crystal, space group, case, observed, functional, remark, result
BiIn2Pt9, No. 123, -, -, GGA-PBEsol, -, density of states within about 0.4 eV of the Fermi energy 0.496 states/eV per atom
MgCa2AsSb, No. 36, -, -, r²SCAN+D3(BJ), -, CBM effective mass 0.33 m₀
Mg6RhIn2, P31m, "neutral Rh-on-In antisite, 54-atom cell, from the pure elements", -, PET-MAD-S 1.6 (machine-learned potential), -, E_form -0.30 eV
WNbTa4, No. 123, -, -, HSE06 hybrid DFT, -, calculated band gap 0.00 eV
La2AsTe, P4/mmm, -, -, vdW-DF2, -, calculated band gap 0.00 eV
IrPt6Pd, P4/mmm, "neutral Ir vacancy, 32-atom cell", -, optB88-vdW, -, density of states within about 0.4 eV of the Fermi energy 1.450 states/eV per atom
Tl2CO3, C2/m, "(001) surface, 6.4 Å film", -, SevenNet-l3i5 (machine-learned potential), -, E_surf 0.08 J m⁻²
Hf2Zr3Rh3, Immm, "(100) surface, 5.1 Å film", -, HSE06 hybrid DFT, -, density of states within about 0.2 eV of the Fermi energy 0.502 states/eV per atom
SnGeSi2O8, No. 81, "H_O defect (next to 1 Si), 1 in every 16 substituted", -, GGA-PBEsol, -, total spin magnetic moment of the cell 1 Bohr magnetons; maximum atom-resolved spin moment 0.135 Bohr magnetons
AlCo3Y2Ge4, No. 115, "Vac_Y^{0} defect, simulation box of 30 atoms", -, GGA-PBEsol, -, average nearest-neighbor outward relaxation at the defect site -0.014 Å; maximum host-atom displacement 0.052 Å
TlAl3Au4Ti4, No. 215, -, -, HSE06 hybrid DFT, -, E_f -0.36 eV/atom
AlAgZr, -, "(001)-oriented film, ca. 11 Å thick, in the ordered crystal's own setting, outermost Ag sites occupied by Cu", -, HISS+SOC, -, calculated band gap 0.00 eV
Zn4AgCa2Ge3, No. 115, -, -, HSE06 hybrid DFT, -, density of states within about 0.4 eV of the Fermi energy 0.210 states/eV per atom
AuRhSr4, No. 123, -, -, GGA-PBEsol, -, atomic volume 33.0 A^3/atom
LT-Mo2ZrO8, -, -, "a = 5.879, b = 7.329, c = 9.13 Å (295 K, powder X-ray diffraction, on the paper's own axes); Mo2ZrO8 (phase not stated): density 3.9 g/cm³", r2SCAN meta-GGA, -, cell length a 5.915 Å; lattice parameter b 7.330 Å; cell parameter along the c axis 9.196 Å; theoretical density 3.425 g/cc; mean distance to the closest neighbouring atom 1.785 Å; Zr–neighbour distance averaged over the 6 closest atoms 2.083 Å
AgBC4N4, No. 215, "Br_N defect, 1 in every 16 substituted", -, HSE06 hybrid DFT, -, calculated occupied-unoccupied gap 2.463 eV
Cu6PdPt, No. 123, "Cu_Pd^{0} defect, simulation box of 32 atoms", -, HSE06 hybrid DFT, -, density of states within about 0.4 eV of the Fermi energy 0.228 states/eV per atom
InCuS2, No. 160, "(11-20) face, 9.7 Å thick", "InCuS2 (chalcopyrite, I-42d): electron affinity 4.04 eV", TASK, -, CBM depth below vacuum 3.83 eV
orthorhombic AgCNS, No. 58, "W_Ag defect, 1 in every 8 substituted", -, EV93, doubtful, total spin magnetic moment of the cell 1.001 Bohr magnetons; maximum atom-resolved spin moment 0.479 Bohr magnetons
ScMgS2, No. 166, "(11-20) face, 9.0 Å thick", -, WC, -, E_vac − E_F 2.83 eV
Si2Te2I, No. 2, "atomically thin sheet, 1L nanosheet", -, HSE06+D3, -, cleaving energy 0.13 J m⁻²
Al2Sc6O, No. 225, -, -, SevenNet-0 (machine-learned potential), -, Voigt–Reuss–Hill shear modulus 36.76 GPa; VRH Young's modulus 98.27 GPa; c11 128.2 GPa; c12 86.32 GPa; c44 53.55 GPa; ν_H 0.337
Ba2MnZn2As2O2, I4/mmm, "neutral As vacancy, 36-atom cell", -, r2SCAN meta-GGA, doubtful, spin polarization P close to the Fermi level -25.61 %
SnHgAg2S2Se2, No. 1, -, -, GAM, -, E_f -0.18 eV/atom